crystal, symmetry, experiment, theory, computed smallest direct gap [eV]
Cu2PbO2, C2/c, "band gap = 1.7 eV (powder, optical measurement)", DFT-PBE, 0.849